DFT results

PBE+D3(BJ) predicts that zinc-blende GaP [F4̄3m, No. 216] has a mean high-frequency relative permittivity of 10.40, a static refractive index n(0) averaged over directions of 3.225 and a birefringence (n_e − n_o) of 0.000. In experiments on it, the electronic permittivity is 9.1 (cubic) and the refractive index is 3.2 (sphalerite). DFT (LDA) predicts that ordered In₀.₅Al₀.₅N [P3m1, No. 156] (biaxial ε_∥ = -0.75%, (0001) plane) (remark: doubtful) has a mean high-frequency relative permittivity of 6.074. DFT (LDA) gives BaSe [Fm-3m] (on the lattice of BaS) a mean high-frequency relative permittivity of 6.247, a static refractive index n(0) averaged over directions of 2.499 and a birefringence (n_e − n_o) of 0.000. In the lab, unstrained BaSe (B1, Fm-3m) shows a refractive index of 2.268 (at 589 nm). In the lab, unstrained BaSe (rock-salt, Fm-3m) shows an electronic permittivity of 4.97. DFT-PBEsol predicts that TiO2 [P6222] has a mean high-frequency relative permittivity of 3.663 and a lowest ω_opt(Γ) (< 0 if imaginary) of 21.33 1/cm. When TiO2 (rutile, P42/mnm) is measured, the electronic permittivity is 7.37 (weighted mean over directions). DFT-PBEsol predicts that InScN2 [P4/mmm] (remark: doubtful) has a mean high-frequency relative permittivity of 11.08 and a static refractive index n(0) averaged over directions of 3.328. DFT (r2SCAN) gives TlI [Fm-3m] (+0.5% biaxial strain in the (001) plane) a mean high-frequency relative permittivity of 5.040. In the lab, unstrained TlI (Cmcm) shows an electronic permittivity of 7.7 (square of refractive index, labelled sodium D line). DFT-PBEsol predicts that cubic BaTiO₃ has a mean high-frequency relative permittivity of 6.788, a static refractive index n(0) averaged over directions of 2.605 and a birefringence (n_e − n_o) of 0.000. Experimentally, it has a refractive index of 2.4 (cubic perovskite, single crystal, paraelectric phase). Experimentally, BaTiO3 (P4mm) has an electronic permittivity of 5.76 (approximate, square of visible refractive index 2.4). Experimentally, BaTiO3 (phase not stated) has a size of the birefringence of 0.061 (single crystal, at 546 nm, melt-grown, ferroelectric phase). DFT-PBE gives BaCd2P2 [P-3m1] (+1.6% biaxial strain in the (0001) plane) (remark: doubtful) a mean high-frequency relative permittivity of 13.38 and a static refractive index n(0) averaged over directions of 3.659. DFT (LDA) predicts that hexagonal LiO [P63/mmc] (+1.5% biaxial strain in the (0001) plane) has a mean high-frequency relative permittivity of 3.192, a static refractive index n(0) averaged over directions of 1.787 and a birefringence (n_e − n_o) of 0.321. DFT-PBEsol predicts that NaCl-type LiH (-1.6% axial strain in the [111] direction) has a mean high-frequency relative permittivity of 4.747, a static refractive index n(0) averaged over directions of 2.179, a birefringence (n_e − n_o) of 0.001 and a lowest ω_opt(Γ) (< 0 if imaginary) of 633.0 1/cm. As measured, unstrained LiH (Fm-3m) has an electronic permittivity of 3.6 (table mostly at 300 K) and a refractive index of 1.9 (prism indices at 436-589 nm extrapolated to infinite wavelength). r²SCAN+D4 predicts that Rb4Br3Cl [Im-3m] (on the lattice of Cs4Br3Cl) has a mean high-frequency relative permittivity of 2.517, a static refractive index n(0) averaged over directions of 1.586 and a birefringence (n_e − n_o) of 0.000. DFT-PBEsol predicts that NaMgAs [P4/nmm, No. 129] (biaxial ε_∥ = -2.25%, (001) plane) (remark: doubtful) has a mean high-frequency relative permittivity of 8.210. DFT-PBEsol gives hexagonal CdS (remark: doubtful) a mean high-frequency relative permittivity of 6.285. Experimentally, it has an electronic permittivity of 5.23. DFT-PBEsol predicts that ordered Mg₀.₂₅Zn₀.₇₅O [P3m1, No. 156] (remark: doubtful) has a mean high-frequency relative permittivity of 4.494 and a static refractive index n(0) averaged over directions of 2.120. DFT (LDA) gives BN [F4̄3m, No. 216] (biaxial ε_∥ = -2%, (001) plane) a mean high-frequency relative permittivity of 4.516, a static refractive index n(0) averaged over directions of 2.125 and a birefringence (n_e − n_o) of 0.033. In experiments on unstrained BN (cubic, F-43m), the electronic permittivity is 4.5 (300 K). In experiments on unstrained BN (hexagonal layered (hBN), P63/mmc), the size of the birefringence is 0.9 (single crystal, at 250 nm, optically negative, imaging spectroscopic ellipsometry). In experiments on unstrained BN (zincblende, F-43m), the refractive index is 2.117 (nominally at 540-590 nm). AM05 gives BaCa₂S₃ [P3̄m1, No. 164] a mean high-frequency relative permittivity of 5.252. DFT-PBE gives B3 AlP a mean high-frequency relative permittivity of 8.140, a static refractive index n(0) averaged over directions of 2.853 and a birefringence (n_e − n_o) of 0.000. In the lab, AlP (F-43m) shows an electronic permittivity of 7.4 (cubic) and a refractive index of 3 (zincblende, at 500 nm). DFT-PBE predicts that wurtzite ZnO [P6₃mc, No. 186] (-2% axial strain in the [0001] direction) (remark: doubtful) has a mean high-frequency relative permittivity of 5.441. Measurements on unstrained ZnO (P63mc) find an electronic permittivity of 3.7 (optical frequencies). DFT-PBEsol gives defect chalcopyrite ZnIn₂Se₄ (biaxial ε_∥ = +1.5%, (001) plane) (remark: doubtful) a mean high-frequency relative permittivity of 8.168 and a static refractive index n(0) averaged over directions of 2.858. Experiment gives ZnIn2Se4 (I-4) an electronic permittivity of 6.84 (film, nanostructure, transmittance and reflectance). PBE+D3(BJ) gives HfPtS2Se2 [Pm] (remark: doubtful) a mean high-frequency relative permittivity of 15.08 and a static refractive index n(0) averaged over directions of 3.883. PBE+D3 predicts that willemite-II Si₃N₄ has a mean high-frequency relative permittivity of 4.659. In experiments on Si3N4 (phase not stated), the electronic permittivity is 4. DFT (LDA) predicts that tausonite (SrTiO₃) has a mean high-frequency relative permittivity of 6.367. Experimentally, SrTiO3 (Pm-3m) has an electronic permittivity of 6.2 (square of refractive index). r²SCAN+D4 predicts that WZ InP (+2% axial strain in the [0001] direction) (remark: doubtful) has a mean high-frequency relative permittivity of 9.428. In the lab, unstrained InP (zincblende, F-43m) shows an electronic permittivity of 9.61 (from oscillator fit, infrared reflectance). PBEsol+D3(BJ) gives hexagonal H₂CdO₂ (biaxial ε_∥ = -0.8%, (0001) plane) a mean high-frequency relative permittivity of 3.650, a static refractive index n(0) averaged over directions of 1.911 and a birefringence (n_e − n_o) of -0.211. When unstrained H2CdO2 (P-3m1) is measured, the refractive index is 1.7 (at 589 nm, along c). DFT-PBEsol predicts that B1 LiBr has a mean high-frequency relative permittivity of 3.565, a static refractive index n(0) averaged over directions of 1.888 and a birefringence (n_e − n_o) of 0.000. In the lab, it shows an electronic permittivity of 3.2 (from n squared) and a refractive index of 1.784 (at 589 nm, 298 K). DFT-PBE predicts that ordered Ga₀.₄Al₀.₆As [I4̄m2, No. 119] (+1.6% biaxial (001) strain at constant perpendicular cell length) (remark: doubtful) has a mean high-frequency relative permittivity of 12.14 and a static refractive index n(0) averaged over directions of 3.484. DFT-PBE gives MgO [Fm3̄m, No. 225] (external pressure of 20 GPa) a mean high-frequency relative permittivity of 3.108, a static refractive index n(0) averaged over directions of 1.763 and a birefringence (n_e − n_o) of 0.000. When MgO (periclase, Fm-3m) at ambient pressure is measured, the refractive index is 1.737 (single crystal, at 589 nm, synthetic). When MgO (rocksalt, Fm-3m) at ambient pressure is measured, the electronic permittivity is 2.95 (single crystal, 295 K, infrared reflectance). DFT-PBE gives Mg₄TiSiO₈ [F4̄3m, No. 216] a mean high-frequency relative permittivity of 3.449, a static refractive index n(0) averaged over directions of 1.857 and a birefringence (n_e − n_o) of 0.000. DFT-PBEsol gives cubic SrSnO₃ [Pm3̄m, No. 221] (+2% axial strain in the [001] direction) a mean high-frequency relative permittivity of 4.612 and a static refractive index n(0) averaged over directions of 2.147. DFT (LDA) gives 4H-SnS₂ [P6₃mc, No. 186] (remark: doubtful) a mean high-frequency relative permittivity of 8.272. Experimentally, SnS2 (P-3m1) has an electronic permittivity of 5.7 (along c, infrared reflectivity). DFT-PBEsol gives CuAlTi₂O₆ [R3, No. 146] (biaxial ε_∥ = +2.4%, (0001) plane) (remark: doubtful) a mean high-frequency relative permittivity of 8.963 and a static refractive index n(0) averaged over directions of 2.994. DFT-PBEsol gives K₅AgS₃ [P6̄2m, No. 189] (biaxial ε_∥ = +3%, (0001) plane) (remark: doubtful) a mean high-frequency relative permittivity of 4.021 and a static refractive index n(0) averaged over directions of 2.005.